r2SCAN meta-GGA run on Na2SnCl4 (Imma) finished: volume = 28.6 Å³ per atom
r2SCAN meta-GGA run on KAg3Mn(CN)6 (P312) finished: magnetic moment per atom = 0.00 μB per atom
r2SCAN meta-GGA run on LiRh2Tl (Fm-3m) finished: heat of formation = -0.06 eV atom⁻¹
r2SCAN+rVV10 run on CaN2 (Pa-3) finished: magnetic moment per atom = 0.00 μB per atom
r2SCAN meta-GGA run on RbNa3GeO3 (P21, #4) finished: heat of formation = -1.51 eV atom⁻¹
r2SCAN meta-GGA run on GdPd2In (Fm-3m, #225) finished: density = 10.27 g/cm³, energy above the convex hull of competing phases = 31 meV/atom, atomisation energy per atom = 4.46 eV atom⁻¹, DOS at the Fermi level = 0.53 per eV per atom
r2SCAN meta-GGA run on YNi (I41/amd) finished: magnetic moment per atom = 0.00 μB per atom
r2SCAN meta-GGA run on Hf2TcIr (Fm-3m) finished: computed Eg = 0.00 eV
r2SCAN meta-GGA run on Na2OsSbO6 (C2/m) finished: largest atomic magnetic moment = 1.33 μB, Js = 0.00 T, energetic preference for ferromagnetism over the lowest-lying alternative ordering = -40 meV per magnetic atom
HSE06 hybrid DFT run on GaBAs2 (I-42d, #122) finished: computed Eg = 1.48 eV
DD-RSH-CAM with spin-orbit coupling run on lead hafnium oxide (R3c, #161) finished: computed Eg^dir − Eg (DD-RSH-CAM) = 0.00 eV
HSE06+D3 run on Na2CuV2F14 (C2, #5) finished: computed minimum vertical gap between the valence and conduction bands = 3.25 eV, density = 3.14 g/cm³
HSE06+D3 run on Mg(ClO4)2·2H2O (P-1) finished: computed Eg = 7.93 eV
HSE06 hybrid DFT run on Hg2OF2 (C2/m, #12) finished: computed Eg = 1.84 eV
r2SCAN meta-GGA run on SiH4 (P21/c) finished: volume = 13.8 Å³ per atom
HSE06 hybrid DFT run on KYS2 (P63mc) finished: heat of formation = -2.07 eV atom⁻¹
a fit to the RPA's screening (on r2SCAN's bands) run on K4MgTe3O12 (R-3m, #166) finished: screening wave vector = 1.37 Å⁻¹
r2SCAN+D4 run on triniobium octaiodide (P3m1, #156) finished: magnetic moment per atom = 0.00 μB per atom
r2SCAN meta-GGA run on potassium acid sulfate (Pna21, #33) finished: density = 2.43 g/cm³, energy above the convex hull of competing phases = 12 meV/atom, atomisation energy per atom = 4.16 eV atom⁻¹ [lab value: KHSO4 (Pbca): density 2.35 g/cm³ (293 K)]
r2SCAN meta-GGA run on RbGe3As3 (Cmc21) finished: heat of formation = -0.26 eV atom⁻¹
r2SCAN+rVV10 run on Th2ScH6 (I4/mmm) finished: density = 7.91 g/cm³, energy above the convex hull of competing phases = 19 meV/atom, atomisation energy per atom = 4.08 eV atom⁻¹, DOS at the Fermi level = 0.22 per eV per atom
HSE06 hybrid DFT run on AgAuCl4 (P21/c) finished: computed minimum vertical gap between the valence and conduction bands = 1.95 eV
GGA-PBE run on LiAuI4 (P21/c, #14) finished: volume = 36.8 Å³ per atom [lab value: volume 33.09 Å³/atom (diffraction)]
r2SCAN+U run on Li4Fe3CrO8 (R-3m, #166) finished: largest atomic magnetic moment = 3.99 μB, Js = 0.97 T, energetic preference for ferromagnetism over the lowest-lying alternative ordering = -34 meV per magnetic atom